- In₃Ga₂P₂As₃ in R3m, (112̄0) slab, 4.1 Å thick layer: r2SCAN ionization energy 5.54 eV
- ordered MoS₁.₅Se₀.₅ in P2/m: HSE06@PBE calculated band gap 1.16 eV; vs experimental value: MoS1.5Se0.5 (alloy, P63/mmc): optical gap = 1.79 eV (1 layer, photoluminescence)